{"formula": "LaAgCu4", "sg": "F-43m, #216", "xc": "r²SCAN+SOC", "volume [A^3/atom]": 15.9}
{"formula": "GaAlB2Sb4", "sg": "Pmm2, #25", "case": "+1% (001) biaxial strain", "xc": "DFT (r2SCAN)", "volume [A^3/atom]": 23.7}
{"formula": "PtSiP2", "sg": "P-4m2, #115", "xc": "revTPSS", "volume [A^3/atom]": 18.1}
{"formula": "CsRbThGeS4", "sg": "P2/m, #10", "xc": "DFT (PBEsol)", "volume [A^3/atom]": 28.3}
{"formula": "La2Ag5PtAl4", "sg": "Cmmm, #65", "xc": "PET-OMat-S (machine-learned potential)", "volume [A^3/atom]": 20.2}
{"formula": "SrRhSn", "sg": "P4/nmm, #129", "case": "uniaxially strained by +3% along [110]", "xc": "rMS-RPBEl", "volume [A^3/atom]": 26.6}
{"formula": "Zn2STe", "sg": "P3m1", "case": "+3% uniaxial strain along [0001]", "xc": "DFT (LDA)", "volume [A^3/atom]": 23.6}
{"formula": "CuGeSb", "sg": "P213, #198", "xc": "hybrid DFT (HSE06)", "volume [A^3/atom]": 19.7}
{"formula": "Ga5PAsSb3", "sg": "R3m, #160", "case": "+1.6% (10-10) biaxial strain", "xc": "DFT (r2SCAN)", "volume [A^3/atom]": 26.4}
{"formula": "BaLaN", "sg": "P4/nmm, #129", "xc": "DFT (r2SCAN)", "volume [A^3/atom]": 32.4}
{"formula": "KBa2BiO5", "sg": "Immm", "xc": "SevenNet-l3i5 (machine-learned potential)", "volume [A^3/atom]": 19.8}
{"formula": "In2Al3As2Sb3", "sg": "R3m", "case": "-1.5% biaxial strain in the (0001) plane", "xc": "DFT (r2SCAN)", "volume [A^3/atom]": 28.4}
{"formula": "BaSO4", "sg": "I41/amd, #141", "xc": "SG4", "volume [A^3/atom]": 16.0, "experiment": "BaSO4 (Pnma): volume = 14.45 Å³/atom (diffraction)"}
{"formula": "HgN2", "sg": "C2/m, #12", "xc": "DFT (r2SCAN)", "remark": "doubtful: two programs disagree under PBEsol", "volume [A^3/atom]": 26.2}
{"formula": "Zr2Se", "sg": "P63/mmc, #194", "xc": "DFT (PBEsol)", "volume [A^3/atom]": 21.1, "experiment": "Zr2Se (Pnnm): volume = 19.91 Å³/atom (diffraction)"}
{"formula": "YNaO2", "sg": "C2/m, #12", "xc": "MACE-MPA-0 (machine-learned potential)", "volume [A^3/atom]": 14.3, "experiment": "YNaO2 (C2/c): volume = 13.62 Å³/atom (diffraction)"}